DFT results

H2AlCl5 in P1, triclinic | rev-vdW-DF2 | lattice parameter a 5.120 Å | lattice constant b 6.365 Å | c 6.511 Å | calculated density 1.888 g/cm3 | average nearest-neighbor distance ⟨d_NN⟩ 1.695 Å | average distance between Al and its 4 nearest neighbours 2.176 Å
AuIn2 in Fm-3m, Hf substituting for In, 3.12% Hf | r2SCAN meta-GGA | lattice parameter a 6.566 Å | average nearest-neighbor distance at the 4-coordinate dopant site 2.760 Å | per-atom volume change ΔV/V_0 -0.450 %
Nb4ZnC2P in Amm2, orthorhombic | r2SCAN meta-GGA | lattice parameter a 12.44 Å | lattice constant b 3.236 Å | c 5.605 Å | calculated density 7.240 g/cm3 | average nearest-neighbor distance ⟨d_NN⟩ 2.319 Å | average distance between P and its 6 nearest neighbours 2.541 Å
LaYCu2O2Te2 in P4mm, tetragonal | r2SCAN meta-GGA | lattice parameter a 4.080 Å | c 9.395 Å
MoN in P3m1, trigonal, Sn replacing Mo, 1/18 substitution | r2SCAN meta-GGA | lattice parameter a 2.875 Å | c 2.879 Å | average nearest-neighbor distance at the 6-coordinate dopant site 2.342 Å | per-atom volume change ΔV/V_0 2.248 %
W3Se2Te4 in P-6m2, hexagonal, P replacing Te (site 1 of 2), 1/16 substitution | r2SCAN+rVV10 | lattice parameter a 3.442 Å | c 21.43 Å | average nearest-neighbor distance at the 3-coordinate dopant site 2.389 Å | per-atom volume change ΔV/V_0 -1.042 %
MgV2Ga4 in I4/mmm, tetragonal | r2SCAN meta-GGA | lattice parameter a 6.457 Å | c 5.170 Å
InGa3TeSe3 in P1, triclinic | r2SCAN+D3(BJ) | lattice parameter a 3.887 Å | lattice constant b 6.744 Å | c 8.680 Å
Sc4P3S in Cmmm, orthorhombic | r2SCAN meta-GGA | lattice parameter a 7.489 Å | lattice constant b 10.58 Å | c 3.741 Å | calculated density 3.416 g/cm3 | average nearest-neighbor distance ⟨d_NN⟩ 2.632 Å | average distance between P and its 6 nearest neighbours 2.637 Å
Zr5In in P-62m, hexagonal, Hf replacing Zr (next to 2 In and 10 Zr), 1/30 substitution | r2SCAN meta-GGA | lattice parameter a 5.544 Å | c 5.179 Å | average nearest-neighbor distance at the 12-coordinate dopant site 3.183 Å | per-atom volume change ΔV/V_0 -0.150 %
Cu in C2/m, monoclinic, substitutional Pt dopant (site 1 of 2), 1/27 substitution | r2SCAN meta-GGA | lattice parameter a 4.393 Å | lattice constant b 2.538 Å | c 6.427 Å | average nearest-neighbor distance at the 12-coordinate dopant site 2.577 Å | per-atom volume change ΔV/V_0 1.628 %
tialite (Al2TiO5) | r2SCAN meta-GGA | lattice parameter a 3.596 Å | lattice constant b 9.348 Å | c 9.665 Å | calculated density 3.717 g/cm3 | average nearest-neighbor distance ⟨d_NN⟩ 1.850 Å | average distance between Al and its 6 nearest neighbours 1.916 Å; vs experiment: a = 3.6 Å (pseudobrookite, Cmcm setting, single-crystal X-ray diffraction, on the paper's own axes), density 3.67 g/cm³ (orthorhombic, 298 K)
WVS2Se2 in Pm, monoclinic | r2SCAN+D3(BJ) | lattice parameter a 5.602 Å | lattice constant b 3.238 Å | c 12.61 Å
A15 Ta3Au in Pm-3n, Y substituting for Ta, 1 in 24 | r2SCAN meta-GGA | lattice parameter a 5.234 Å | average nearest-neighbor distance at the 14-coordinate dopant site 3.100 Å | per-atom volume change ΔV/V_0 1.369 %
Nb5IrRh4 in P4/mmm, tetragonal | r2SCAN meta-GGA | lattice parameter a 2.851 Å | c 19.28 Å | calculated density 11.32 g/cm3 | average nearest-neighbor distance ⟨d_NN⟩ 2.787 Å | smallest interatomic separation 2.783 Å
Pd3In7 in Im-3m, cubic, Hf replacing In (7-fold site), 1/28 substitution | r2SCAN meta-GGA | lattice parameter a 9.495 Å | average nearest-neighbor distance at the 7-coordinate dopant site 2.925 Å | per-atom volume change ΔV/V_0 -0.142 %
Sr2Cu3ZnSn4 in C222, orthorhombic | r2SCAN meta-GGA | lattice parameter a 6.338 Å | lattice constant b 6.346 Å | c 11.16 Å
Zr2TiVS8 in P-3m1, trigonal, Cl replacing S (site 1 of 4), 1/24 substitution | r2SCAN+D3(BJ) (remark: doubtful: the cells may differ in a second way, such as a distortion that only some of them made, so their differences needn't come from the stated change) | lattice parameter a 3.533 Å | per-atom volume change ΔV/V_0 1.096 %
AgIn3As2Se2 in P-4m2, tetragonal, Te replacing As, 1/8 substitution | r2SCAN meta-GGA | lattice parameter a 4.338 Å | c 12.34 Å | average nearest-neighbor distance at the 4-coordinate dopant site 2.895 Å | per-atom volume change ΔV/V_0 2.529 %
Ca2IrB in R3m, rhombohedral, Al replacing B, 1/13 substitution | r2SCAN meta-GGA | lattice parameter a 3.708 Å | c 23.27 Å | average nearest-neighbor distance at the 3-coordinate dopant site 2.484 Å | per-atom volume change ΔV/V_0 2.175 %
Ba2NbIrO6 in Fm-3m, cubic, Bi replacing Ba, 1/8 substitution | r2SCAN meta-GGA | lattice parameter a 8.149 Å | average nearest-neighbor distance at the 12-coordinate dopant site 2.859 Å | per-atom volume change ΔV/V_0 0.952 %
Ir2Rh in Immm, orthorhombic, Pd replacing Rh, 1/9 substitution | r2SCAN meta-GGA | lattice parameter a 2.712 Å | lattice constant b 3.833 Å | c 8.116 Å | average nearest-neighbor distance at the 12-coordinate dopant site 2.729 Å | per-atom volume change ΔV/V_0 0.276 %
Ba2FeSe in P21/m | r2SCAN meta-GGA | lattice parameter a 4.846 Å | lattice constant b 4.447 Å | c 13.72 Å | calculated density 4.672 g/cm3 | average nearest-neighbor distance ⟨d_NN⟩ 3.060 Å | average distance between Fe and its 2 nearest neighbours 2.409 Å
K3YB2O6 in Pnnm, orthorhombic, Cl replacing O (site 2 of 2), 1/24 substitution | r2SCAN meta-GGA | lattice parameter a 7.050 Å | lattice constant b 9.334 Å | c 5.577 Å | average distance from the impurity site to its closest neighbour 2.005 Å | per-atom volume change ΔV/V_0 4.135 %